Computed values

compound  symmetry  case  method  remark  calculated bandgap [eV]  measured
K2Li2TiS4  P1  -  M11  -  6.41  -
Pd3Al  Pm-3m  -  mBEEF  -  0.00  -
SrMg2As2  P-3m1  (10-11) surface, 10.1 Å film  r²SCAN  -  1.88  -
Pd2Se6Te  P-31m, No. 162  -  HISS  -  0.00  -
AuNbPt  Cmcm, No. 63  (001)-oriented surface, 6.9 Å film  r²SCAN  -  0.00  -
Cu7Ga2Zn2  Imm2, No. 44  (010)-oriented surface, 16.2 Å film  HSE  -  0.00  -
AgAlO2  I-42d  (110) surface, 10.5 Å film  TASK  -  2.15  bulk AgAlO2 (β, cristobalite type): band gap = 2.95 eV
Co4P4TeSe3  Pc  -  HSE  -  1.31  -
InGaN2  -  (100) film, about 8 Å thick ({11-20} on the underlying hexagonal axes), with Sc for the outermost In  LDA  -  1.27  -
ordered In0.5Ga0.5As0.25Sb0.75  P3m1, No. 156  -  HSE  -  0.00  -
Bi4PdRh  P4/mmm, No. 123  -  HSE  -  0.00  -
MgP2Zn2  -  thin (11-20)-oriented layer, about 8 Å thick (on the ordered crystal's own axes)  r²SCAN  -  1.34  -
BiHg2InSr  C2/m, No. 12  -  r²SCAN+rVV10  -  0.00  -
TiTaNbMo6  Fmm2  -  HSE12s  -  0.00  -
BaS3  Aea2, No. 41  (100)-oriented surface, 10.3 Å film  r²SCAN+SOC  -  1.41  BaS3 (P-421m): band gap = 2.51 eV (nanostructure, diffuse reflectance)
KLiSbTl  R3m, No. 160  -  HSE12  -  0.75  -
Cl2CrO2Tl  Pmm2, No. 25  -  vdW-DF2  -  0.00  -
Ag4CoFeSc6  Amm2, No. 38  -  HSE  -  0.00  -
Ag3AsS4  I-42m, No. 121  (100)-oriented surface, 8.4 Å film  optPBE-vdW  -  1.14  -
BaBiLa  I4/mmm, No. 139  (100)-oriented surface, 9.9 Å film  HSE  -  0.00  -
BeTe2Zn  I-42d, No. 122  (110)-oriented surface, 8.3 Å film  HSE  -  2.80  -
ordered Mg0.4Cd0.6S  Imm2, No. 44  -  LDA  -  1.46  -
InMg2NaSe4  I-42m, No. 121  (100)-oriented surface, 12.5 Å film  HSE  -  2.11  -
Ba2CuO3  C2/m  -  r²SCAN  doubtful: a missing or small moment may come from starting with too little spin, or none  0.00  -